* Mg6As2BiSb (Fmm2): PET-MAD-S 1.6 (machine-learned potential) bulk modulus 41 GPa
* Ce2O3 (P-3m1), (0001) surface, 5.9 Å film: PET-OMat-S (machine-learned potential) surface energy 0.62 J/m²
* LiH2N (Fddd), Si substitutional on N (Si(N)), x_Si = 12.5%: PBEsol+D3(BJ) (remark: doubtful) calculated widest gap near the Fermi level 1.033 eV
* beta-Si3N4, (0001) facet, 7.3-Å-thick slab: RPBE electron affinity 3.75 eV [measured: Si3N4 (amorphous): electron affinity = 2.1 eV]
* Nb2Cr2CN (P21/m): MACE-MPA-0 (machine-learned potential) volume 11.5 Å³ per atom
* ThPt3 (P63/mmc): LDA (remark: doubtful: it includes the strain energy of another functional's geometry) formation energy -1.05 eV per atom
* In6PSb5 (P-3m1), Sn substitutional on Sb (Sn(Sb)) (site 2 of 3), x_Sn = 6.67%: r²SCAN (remark: doubtful: the k-mesh, or the interpolation on it, may be too coarse) density of states within about 0.4 eV of the Fermi level 0.509 states/eV per atom
* zinc-blende GaSb, S substitutional on Sb (S(Sb)), on 1 of 16 sublattice sites: PBEsol lattice constant a 6.097 Å, mean distance from the doped site to its 4 nearest neighbours 2.510 Å, change in volume per atom -0.860 %
* Ba2FeTaO6 (P4/mmm): PET-OMat-S (machine-learned potential) shear modulus (Hill average) 91.58 GPa, Young's modulus (Hill average) 226.2 GPa, elastic constant C11 290.6 GPa, elastic constant C12 90.90 GPa, elastic constant C13 86.94 GPa, elastic constant C33 194.1 GPa
* Sr2TiSnO6 (I4/m): PBEsol volume 12.5 Å³ per atom
* GaAlO3 (R32): GW (G0W0@PBE) calculated band gap 5.90 eV [measured: GaAlO3 (alloy, R-3c): band gap = 6.45 eV (film, XPS energy-loss onset)]
* SrAu5 (P6/mmm), neutral Au vacancy defect (v(Au)) (6-fold site), 36-atom supercell, Au-rich conditions: PBEsol formation energy 0.65 eV